Simulation summary

## WNi2Al (Fm-3m), at 8 GPa
PBE results
V/N: 12.5 Å^3/atom

## TlGaAl2Sb4 (P-4m2)
PBE results
ρ_calc: 5.265 g/cm^3
avg. NN distance r_NN: 2.730 Å
lattice parameter along the a axis: 4.485 Å
c-axis lattice parameter: 12.78 Å
mean bond length between the Tl site and its 4 nearest neighbours: 2.889 Å

## CaF2 (Fm-3m)
PBE results
V/N: 13.9 Å^3/atom
experiment: volume 13.50 Å³/atom (100 K, diffraction)

## Mn3IrC (P-4m2)
PBE results
heat of formation: -0.11 eV/atom

## Mg2CuPAs (P3m1)
PBE results
electronic density of states near the Fermi level (within about 0.2 eV): 0.342 states/eV per atom

## Ruddlesden-Popper Sr2TiO4 (I4/mmm), -2% (110) biaxial strain
PBE results
E_strain: 9.795 meV per atom
avg. in-plane stress (+ = tension): -5.616 GPa

## LiMg2Zn (Fm-3m)
MACE-MPA-0 (machine-learned potential) results
heat of formation: -0.12 eV/atom

## InAlSe3 (C2/m), uniaxially strained by +3% along [100]
PBEsol results
E_strain: 2.420 meV per atom
axial stress under uniaxial loading (tensile positive): 1.108 GPa

## Y2Mn2S7 (Fd-3m)
LDA results
maximum spin magnetic moment on a single atom: 3.159 μ_B

## half-Heusler YPtBi, uniaxially strained by +2% along [111]
PBE results
lattice parameter along the a axis: 6.765 Å
ρ_calc: 10.58 g/cm^3
avg. NN distance r_NN: 2.917 Å
distance from yttrium to the closest atom in its first coordination shell: 2.918 Å
longest Y–X distance (X = first-shell neighbor): 2.964 Å
average transverse strain: -0.578 %
experiment: unstrained YPtBi (half-Heusler (MgAgAs type), F-43m): a = 6.64 Å (single crystal, X-ray diffraction)

## CoNi5Cu2Al8 (Cmmm)
PET-OMat-S (machine-learned potential) results
V/N: 12.2 Å^3/atom

## ordered Ca0.5Sr0.5SnO3 (P4/mmm), P = 4 GPa
RPBE results
electron effective mass: 0.22 m₀

## NiAs-type SnCu
LDA results
remark: without LO-TO splitting
highest optical phonon frequency at Γ: 251 cm-1

## ordered SnS0.5Se0.5 (Pmm2), +2% (001) biaxial strain
PBE results
longest Sn–X distance (X = first-shell neighbor): 3.240 Å
ε_⊥ (normal to the (001) plane): -1.581 %

## CdZn5Te6 (P3m1)
r2SCAN results
compression modulus: 47 GPa

## ordered InP0.5Sb0.5 (P-4m2)
PET-OMAD-S (machine-learned potential) results
heat of formation: 0.11 eV/atom